BaLiF3 [Pm-3m, no. 221], +4.5% shear strain between [110] and [001]
functional: optB88-vdW
lowest optical-branch frequency at the BZ center (negative for an imaginary mode): 122.3 cm-1

Sc2Ge2S5 [P-3m1, no. 164]
functional: PET-MAD-S 1.6 (machine-learned potential)
remark: doubtful: it includes the strain energy of another functional's geometry
formation enthalpy: -1.27 eV per atom

B4N3P [P-6m2, no. 187]
functional: GGA-PBEsol
average electron effective mass: 0.07 mₑ

3C-Ag
functional: DFT-LDA
density of electronic states g(E) within roughly 0.2 eV on either side of the Fermi level: 0.276 states/eV per atom
average Fermi velocity: 13.84 10⁵ m/s
direction-averaged Drude plasma frequency: 8.956 eV
direction-averaged ρλ: 8.671 10⁻¹⁶ Ω m²
measured: plasma energy = 8.9 eV (Drude fit to optical data)